First-principles data

| Compound | Space group | Method | Volume [Å³ per atom] | experimental value |
|---|---|---|---|---|
| RbLiS | #216 | PET-MAD-S 1.6 (machine-learned potential) | 29.9 | RbLiS (P4/nmm): volume = 23.67 Å³/atom (diffraction) |
| CsTlCu₂Br₃Cl | #1 | PBEsol | 32.7 | - |
| CaGa₄P₄S | #160 | PBEsol | 21.8 | - |
| Ta3In | Cmmm | PET-OMat-S (machine-learned potential) | 19.2 | - |
| Li₄HfS₄ | #121 | PBEsol+SOC | 21.2 | - |
| dimanganese phosphide (Mn₂P) | #140 | HSE06 | 10.4 | Mn2P (P-62m): volume = 12.26 Å³/atom (diffraction) |
| MgIn₂HfO₆ | #146 | r²SCAN+D3(BJ) | 12.0 | - |
| PdS | P42/mmc | LDA | 17.9 | PdS (P42/m): volume = 17.08 Å³/atom (diffraction) |